Computed values

At the rVV10 level, monoclinic C4H9PO4S (No. 7) (+3% strain along the [001] axis, no transverse cell relaxation) shows a calculated direct gap Eg,dir of 3.833 eV. At the PET-MAD-S 1.6+D3(BJ) (machine-learned potential) level, trigonal RbKNaSb (No. 164) shows a ΔEf of -0.6 eV per atom. At the DFT (PBEsol) level, orthorhombic Na2TeO4 (No. 63) (remark: doubtful) shows a hole effective mass (harmonic mean over directions) of 3.163 m0. According to DFT (r2SCAN), BaSr3Pt4Te4 (C2/m) (-1% uniaxial strain along [010]) has a longest Ba–X distance (X = first-shell neighbor) of 3.539 Å and an average Poisson strain of 0.383 %. At the ωB97X level, C26H28N4O2 (P21/c) (at 0.5 GPa) shows a calculated band gap of 6.8 eV. At the HSE06+D3(BJ) level, monoclinic AgSbS16F6 (No. 15) (at p = 1.5 GPa) shows a volume per atom of 19 Å^3/atom. In the lab, AgSbS16F6 (C2/c) at ambient pressure shows a volume of 21.92 Å³/atom (diffraction). At the hybrid DFT (HSE06) level, orthorhombic TiNi5 (No. 65) (biaxially strained by +1.5% in the (001) plane, cell otherwise fixed) shows a calculated band gap of 0.0 eV. At the SOGGA level, tetragonal ordered CuGa0.2Al0.8 (No. 123) shows a calculated band gap of 0.0 eV. At the rev-vdW-DF2 level, cubic SrGeH6 (No. 225) shows a bulk modulus K of 26 GPa. According to hybrid DFT (HSE06), rhombohedral ordered CdHf0.5Ti0.5O3 (No. 146) ([0001] axis strained uniaxially by -1.5%) has an electron effective mass m* of 0.77 m0. At the GW (G₀W₀@r²SCAN) level, orthorhombic I (Cmce) shows a calculated band gap of 2.0 eV. Measurements on I (Cmce) find a band gap of 1.3 eV. According to HSE06+D3(BJ), triclinic C18H10Cl2O2S2 (No. 2) (at p = 3 GPa) has a calculated direct gap Eg,dir of 1.848 eV. In the lab, C18H10Cl2O2S2 (P-1) at ambient pressure shows an optical gap of 2.08 eV (295 K, optical spectroscopy). At the HSE06+BSE level, monoclinic ZnTa2O6 (No. 5) (biaxially strained by -1.2% in the (001) plane) shows a binding energy of the lowest Q = 0 exciton of 0.788 eV, a lowest dipole-allowed exciton energy of 5.178 eV and a real part of the complex refractive index at 589 nm with excitonic effects of 2.156. According to r²SCAN+D3(BJ), trigonal ordered Ga0.75Al0.25Se0.75S0.25 (No. 156) (biaxially strained by +0.75% in the (0001) plane) has a volume per atom of 24 Å^3/atom. According to hybrid DFT (HSE06), tetragonal ScPb2TaO6 (No. 87) has a calculated band gap of 3.4 eV. According to rVV10, monoclinic C7H7NO2S4 (No. 14) has an electron effective mass m* of 3.43 m0. According to DFT (r2SCAN), trigonal Tm2O2S (No. 164) has a calculated band gap of 0.3 eV. At the DFT (PBEsol) level, rhombohedral Ga5Al2P5Sb2 (No. 160) shows a calculated band gap of 0.0 eV. At the MS-B86bl level, MnIrCoAl (P4/nmm) (+2.4% uniaxial strain along [001]) shows a magnetization M of 1.1 Bohr magnetons per atom. At the PET-OMat-S (machine-learned potential) level, tetragonal RuAgCo2Al4 (No. 139) shows a ΔEf of -0.5 eV per atom. At the DFT (r2SCAN) level, tetragonal Zn2B2SiO7 (No. 113) shows an electron effective mass m* of 0.42 m0. At the SevenNet-l3i5 (machine-learned potential) level, tetragonal Ti3Fe4In (No. 123) shows a ΔEf of -0.4 eV per atom. According to DFT (PBEsol), trigonal Sc2Au4Cd3 (No. 164) has a ΔEf of -0.5 eV per atom. According to EAM (force field), TiPdAl (P63/mmc) has a volume per atom of 17 Å^3/atom.